tetragonal NbSTa in P4/nmm, #129
functional: r2SCAN+rVV10
volume: 17 Å³/atom

tetragonal CsN2Nb in I-42d, #122
functional: r²SCAN
volume: 21 Å³/atom

CaCuICl2 in P-3m1
functional: r2SCAN+rVV10
volume: 27 Å³/atom

tetragonal Li2NaS4Ta in I-42m, #121
functional: r²SCAN
volume: 23 Å³/atom

chalcopyrite CuInSe2 in I-42d
functional: r2SCAN+rVV10
volume: 24 Å³/atom
observed: volume 24.29 Å³/atom (diffraction)

orthorhombic Br6Pb2Sr2Te in Imm2, #44
functional: HSE06+D3
volume: 30 Å³/atom

rhombohedral Ba2CuZn in R3m, #160
functional: r²SCAN
volume: 38 Å³/atom

monoclinic Na3NbO4 in C2/m, #12
functional: r2SCAN+rVV10
volume: 14 Å³/atom

zinc-blende InSb in F-43m, #216
functional: r2SCAN+rVV10
volume: 35 Å³/atom
observed: volume 33.98 Å³/atom (diffraction)

hexagonal CHgZr2 in P6_3/mmc, #194
functional: GGA-PBEsol
volume: 17 Å³/atom

tetragonal HMn2Pd in I-4m2, #119
functional: r²SCAN
volume: 12 Å³/atom

orthorhombic AlLaZn in Imma, #74
functional: r2SCAN+rVV10
volume: 21 Å³/atom

monoclinic CaNO2Ta in Cc, #9
functional: r²SCAN
volume: 12 Å³/atom

La2O2Te in I4/mmm
functional: r²SCAN
volume: 22 Å³/atom
observed: volume 22.26 Å³/atom (diffraction)

orthorhombic AlGaO3 in Pnma, #62
functional: r²SCAN
volume: 9 Å³/atom

InTeCl in P21/m
functional: r2SCAN+rVV10
volume: 32 Å³/atom

tetragonal Na3Sm2Tl4 in I4/mmm, #139
functional: r²SCAN
volume: 28 Å³/atom

Y4MgCo6Ge6 in Im-3m
functional: r²SCAN
volume: 17 Å³/atom

tetragonal BaFNb4O5 in P4/mmm, #123
functional: GGA-PBEsol
volume: 13 Å³/atom

trigonal Se5Ta3Te in P3m1, #156
functional: r2SCAN+rVV10
volume: 23 Å³/atom

cubic AsMg3Rh4 in Im-3m, #229
functional: r²SCAN
volume: 14 Å³/atom

monoclinic AlInTe3 in Cc, #9
functional: r²SCAN
volume: 35 Å³/atom

rhombohedral S2ScZr in R-3m, #166
functional: r²SCAN
volume: 18 Å³/atom

LuAgCdSe3 in Imm2
functional: r2SCAN+rVV10
volume: 23 Å³/atom